Calculated properties

formula & symmetry & case & method & remark & result & lab value \\
\hline
Li3SbS4 & Pmn21 & - & r2SCAN+rVV10 & - & magnetization M 0.00 μB per atom & - \\
Tl4CdTe3 & Iba2 & - & r2SCAN+rVV10 & - & mass density 8.40 g/cc & - \\
Ta$_2$FeB$_2$ & #127 & - & r2SCAN & - & atomic volume 11.3 Å³ per atom & - \\
CrSI & #131 & - & PBE & - & formation enthalpy -0.54 eV atom⁻¹ & - \\
RbYbH3 & Pm-3m & - & PBE & - & magnetization M 0.00 μB per atom & - \\
NaBeAs & #109 & no spin & r2SCAN & - & atomic volume 17.8 Å³ per atom & NaBeAs (P63/mmc): volume 18.85 Å³/atom (diffraction) \\
BaCu(CO$_3$)F$_2$ & #176 & - & r2SCAN+rVV10 & - & mass density 5.12 g/cc; formation energy ΔE$_{cp}$ relative to the most competing phases 7 meV per atom; cohesive energy (E$_{coh}$) 5.41 eV atom⁻¹ & - \\
Li$_2$V$_3$O$_7$ & #1 & - & r2SCAN+U & - & computed minimum vertical gap between the valence and conduction bands 0.96 eV & - \\
HfSnSe$_3$ & #62 & - & r2SCAN+rVV10 & - & atomic volume 26.8 Å³ per atom & - \\
BaCr$_2$O$_3$I & #11 & - & r2SCAN+rVV10 & - & site magnetic moment (max.) 2.97 Bohr magnetons; μ_0M_s 0.03 T; spin polarization ratio at the Fermi energy (absolute value) 42 %; energy of the lowest non-ferromagnetic order relative to the ferromagnetic state -98 meV per magnetic atom & - \\
UTaO$_5$ & #28 & - & r2SCAN & - & formation enthalpy -3.31 eV atom⁻¹ & - \\
Mn$_3$Ti$_5$O$_{12}$ & #1 & - & r2SCAN+U & - & mass density 4.58 g/cc; formation energy ΔE$_{cp}$ relative to the most competing phases 31 meV per atom & - \\
half-Heusler LuNiBi & #216 & - & HSE06 & - & atomic volume 21.4 Å³ per atom & - \\
RbBF$_4$ & #62 & compare: elements & RPBE & - & RPBE equilibrium volume 18.65 Å³ per atom; E$_{form}$ (GGA-RPBE) -2.960 eV atom⁻¹ & volume 15.61 Å³/atom (diffraction), formation enthalpy -1880 kJ/mol (298.15 K, National Bureau of Standards critical evaluation of thermochemical measurements) \\
HfPH & P63/mmc & - & PBE & - & formation enthalpy -0.86 eV atom⁻¹ & - \\
La$_3$Pt$_4$Ge$_4$ & #71 & - & r2SCAN & - & formation enthalpy -0.99 eV atom⁻¹ & - \\
Hf$_2$MoRe$_3$ & #166 & - & r2SCAN & - & formation enthalpy -0.35 eV atom⁻¹ & - \\
Hf$_2$Co$_3$NiSi$_4$ & #115 & no spin & r2SCAN & - & formation enthalpy -0.70 eV atom⁻¹ & - \\
Ti$_3$Te & #223 & - & PBE & - & magnetization M 0.00 μB per atom & - \\
TbInS3 & Cmcm & - & r2SCAN & 4f moments left out & magnetization M 0.00 μB per atom & - \\
β-BaZn$_2$As$_2$ & #139 & no spin & r2SCAN & - & formation enthalpy -0.81 eV atom⁻¹ & - \\
LaAgTiO$_4$ & #129 & - & r2SCAN & - & mass density 6.37 g/cc; formation energy ΔE$_{cp}$ relative to the most competing phases 83 meV per atom; cohesive energy (E$_{coh}$) 6.07 eV atom⁻¹ & - \\
RbLu2NbO6 & C2/m & - & HSE06 & - & magnetization M 0.00 μB per atom & - \\
Tl$_2$PtI$_4$ & #14 & - & r2SCAN+rVV10 & - & magnetization M 0.00 μB per atom & - \\
Cs$_2$AuF$_5$ & #123 & - & r2SCAN+rVV10 & - & mass density 5.28 g/cc; formation energy ΔE$_{cp}$ relative to the most competing phases 53 meV per atom; cohesive energy (E$_{coh}$) 3.40 eV atom⁻¹ & - \\
Rb2WO4 & P-3m1 & - & PBE & - & computed E$_{gap}$ 4.41 eV & - \\
Zr3Si7C7N3 & P3m1 & - & PBE & - & computed E$_{gap}$ 0.00 eV & - \\
LiNbSe$_2$ & #157 & - & HSE06 & - & computed minimum vertical gap between the valence and conduction bands 1.38 eV & - \\
Ca$_2$NiWO$_6$ & #14 & - & PBE & - & mass density 5.95 g/cc; formation energy ΔE$_{cp}$ relative to the most competing phases 50 meV per atom; cohesive energy (E$_{coh}$) 5.89 eV atom⁻¹ & - \\
Tl$_4$BiO$_2$F$_3$ & #129 & - & HSE06 & - & computed E$_{gap}$ 1.76 eV & - \\
As4 Ca1 K1 Ru4 & P4/mmm, no. 123 & - & r2SCAN & - & formation enthalpy -0.62 eV atom⁻¹ & - \\
Sr2FeRhO6 & P4/mmm & double counting: fixed, kelvin: 600 & PBEsol+DMFT at 600 K with a fixed double counting, paramagnetic & - & gap in the paramagnetic DMFT spectral function 0.0 eV; DMFT long-time local moment along one axis in the paramagnetic state, maximum over sites 3.2 Bohr magnetons; largest single-axis instantaneous local moment from dynamical mean-field theory 3.44 Bohr magnetons & - \\